Computed values

formula	symmetry	system	experimental value	method	remark	calculated energy band gap [eV]
ordered LiIn0.5Ga0.5O2	I-4, #82	6 GPa	-	DFT-HSE06	-	4.04
Hf2TiN2	R-3m, #166	-	-	OFR2	-	0.00
AlGeO3	P-31m, #162	-	-	MS-B86bl	-	3.63
RuAlCl6	R-3m	+2% uniaxial strain along [0001], other dimensions held	-	DFT-HSE06	not the ground state	2.26
WMo2Se2Te4	P3m1, #156	+2% isotropic strain within the (0001) plane	-	HISS	-	0.60
Fr6H2BrCl3	Cm, #8	-3% isotropic strain within the (100) plane	-	HISS	-	3.96
Au4CaSb2	R-3m, #166	-	-	HSE12	-	0.00
Ca2InSbO6	C2/m, #12	-1.6% isotropic strain within the (100) plane	unstrained Ca2InSbO6 (P21/c): band gap = 4.5 eV (powder, diffuse reflectance)	DFT-PBEsol	-	2.24
orthorhombic LaYO3	Pnma, #62	-	-	GW (G0W0 from PBEsol)	-	7.46
In6P3SbAs2	C2/m	-	-	DFT-HSE06	-	0.00
InGa2N2As	Imm2, #44	+1.5% isotropic strain within the (001) plane	-	MS-PBEl	-	0.00
SrMgO2	P3121, #152	-	-	M06-SX	-	4.99
Li2RhO2F	P-3m1, #164	-	-	B3LYP	-	3.97
Ba2CoGa	R3m	on the lattice of Ba2PtGa	-	r²SCAN+rVV10	-	0.00
Y2IrNiB2N2	P-4m2, #115	-	-	DFT-HSE06	-	0.00
beta-SeO2	Pmc21	-0.8% biaxial strain in the (001) plane	-	TPSS	-	3.94